{"formula": "Cd6S5Te", "sg": "P3m1, no. 156", "xc": "DFT (PBEsol)", "atomic volume [Å^3/atom]": 26}
{"formula": "Ruddlesden-Popper strontium orthotitanate", "case": "(110) biaxial strain, ε = -1%", "xc": "LAK", "atomic volume [Å^3/atom]": 14, "measured": "unstrained Sr2TiO4 (I4/mmm): volume 13.58 Å³/atom (diffraction)"}
{"formula": "In2GaPAs2", "sg": "Cm, no. 8", "xc": "SevenNet-l3i5 (machine-learned potential)", "atomic volume [Å^3/atom]": 27}
{"formula": "ZrTi3O8", "sg": "Cmmm, no. 65", "xc": "r2SCAN+rVV10", "atomic volume [Å^3/atom]": 11}
{"formula": "FeCo7", "sg": "Cmm2, no. 35", "xc": "DFT (PBE)", "atomic volume [Å^3/atom]": 11}
{"formula": "NbNO", "sg": "I41md", "case": "+2% uniaxial strain along [110]", "xc": "WC", "atomic volume [Å^3/atom]": 13, "measured": "unstrained NbNO (P21/c): volume 10.65 Å³/atom (diffraction)"}
{"formula": "Ba4PdO6", "sg": "R-3c, no. 167", "xc": "MACE-MPA-0 (machine-learned potential)", "atomic volume [Å^3/atom]": 18}
{"formula": "Cs2Ni3P2Cl2", "sg": "Fmm2, no. 42", "case": "external pressure of 2 GPa", "xc": "DFT (PBEsol)", "atomic volume [Å^3/atom]": 22}